KCrSe2 in R-3m was studied in PBE, where its formation energy equals -0.8 eV/atom.

Within PBE, monoclinic B6 Mo1 V2 in C2/m is found to have a density of 5.93 g/cm³, an energy above competing phases of 55 meV/atom, a cohesive energy of 6.65 eV/atom and a states at Fermi level of 0.43 per eV per atom.

Within PBE, orthorhombic Pu3 Ru1 in Pnma is found to have a largest atomic moment of 4.92 μB, a magnetisation of 1.96 T, a size of the spin polarisation at Fermi level of 83 % and a lead of parallel spins over the best other order of 1 meV per magnetic atom.

Within r2SCAN, Ti3Ge in I-4 is found to have a volume of 17 Å³/atom.

monoclinic Li1 O6 Si2 V1 in P2₁/c was studied in r2SCAN+U, where its density equals 3.38 g/cm³ and its energy above competing phases equals -15 meV/atom.

Within PBE, BeSO4 in I-4 is found to have a volume of 12 Å³/atom. When it is measured, the volume is 11.59 Å³/atom (diffraction).

tetragonal Ba1 Mg2 Si2 in I4/mmm was studied in r2SCAN, where its formation energy equals -0.4 eV/atom.

Within PBE, orthorhombic Al2 C3 N6 in Cmmm is found to have a density of 0.95 g/cm³, an energy above competing phases of 180 meV/atom and a cohesive energy of 5.97 eV/atom.

tetragonal Mn2 Pt1 Rh1 in I4/mmm was studied in r2SCAN, where its density equals 11.93 g/cm³, its energy above competing phases equals 2 meV/atom, its cohesive energy equals 4.99 eV/atom and its states at Fermi level equals 1.01 per eV per atom.

Within PBE, orthorhombic Cu1 Rb2 S4 V1 in Fddd is found to have a volume of 28 Å³/atom. In experiments on it, the volume is 26.55 Å³/atom (293 K, diffraction).

trigonal Cl6 Eu2 Sr1 in P3̄m1 (gap: HSE06, wavelength: 589, thickness: 500) was studied in r2SCAN with independent particles and HSE06's gap, at long wavelengths, where its long-wave refractive index by independent particles equals 1.71 and its long-wave birefringence by independent particles equals 0.001.

LiFe2VO6 in R3 was studied in r2SCAN+U, where its computed least direct gap equals 1.86 eV.

cubic K1 Lu1 Se2 in Fd3̄m was studied in r2SCAN, where its formation energy equals -1.9 eV/atom.

cubic Cu3 O12 Tc4 in Im3̄ was studied in r2SCAN, where its bulk modulus equals 235 GPa.

Within r2SCAN, cubic Ba2 O6 Pu1 Sc1 in Fm3̄m is found to have a volume of 15 Å³/atom.

Within r2SCAN+U, BaFeGaO4 in P321 is found to have a computed band gap of 3.3 eV.

trigonal Ca6 Rh1 in P3̄1m was studied in r2SCAN+rVV10, where its formation energy equals -0.2 eV/atom.

monoclinic Cs2 Hf1 O3 in C2/m was studied in r2SCAN+rVV10, where its magnetic moment equals 0.0 μB/atom.

Within r2SCAN+rVV10, hexagonal Bi1 Li1 Na2 in P6₃/mmc is found to have a magnetic moment of 0.0 μB/atom.

monoclinic Cr1 Hf2 Mn2 N5 in C2/m was studied in r2SCAN, where its largest atomic moment equals 3.91 μB, its magnetisation equals 0.00 T and its lead of parallel spins over the best other order equals -28 meV per magnetic atom.

rock-salt MgS in Fm3̄m was studied in r2SCAN, where its volume equals 18 Å³/atom. In the lab, MgS (Fm-3m) shows a volume of 17.61 Å³/atom (diffraction).

Within PBE, orthorhombic Mg1 Sb1 Zn1 in Pnma is found to have a formation energy of -0.1 eV/atom.

VF2 in P42/mnm was studied in r2SCAN+U, where its splitting of the conduction edge between the spins equals 0.00 eV.

orthorhombic Cl2 Na1 Tl1 in Cmcm was studied in r2SCAN+rVV10, where its magnetic moment equals 0.0 μB/atom.

monoclinic Cu1 Nb1 O3 in C2/m was studied in HSE06, where its computed least direct gap equals 2.43 eV, its density equals 4.83 g/cm³ and its energy above competing phases equals 12 meV/atom. Experimentally, it has a smallest direct gap of 2.09 eV (powder, diffuse reflectance).

Within r2SCAN, RbK3Cl5 in C2/m is found to have a density of 1.92 g/cm³, an energy above competing phases of 31 meV/atom and a cohesive energy of 3.07 eV/atom.

Within HSE06, tetragonal Br1 F2 K1 Na2 in P4/mmm is found to have a computed least direct gap of 5.78 eV.

Within r2SCAN, tetragonal C1 Cl3 N1 O1 Tl4 in P4mm is found to have a formation energy of -0.9 eV/atom.

trigonal Al2 Ni2 Si1 in P3̄m1 was studied in r2SCAN, where its formation energy equals -0.5 eV/atom.

hexagonal Ag1 B1 Ba1 S3 in P6̄ was studied in r2SCAN, where its volume equals 27 Å³/atom.

Within r2SCAN, orthorhombic Cu2 Y1 in Imma is found to have a magnetic moment of 0.0 μB/atom.

K3NbTe2S2 in Fmm2 was studied in r2SCAN+rVV10, where its volume equals 34 Å³/atom.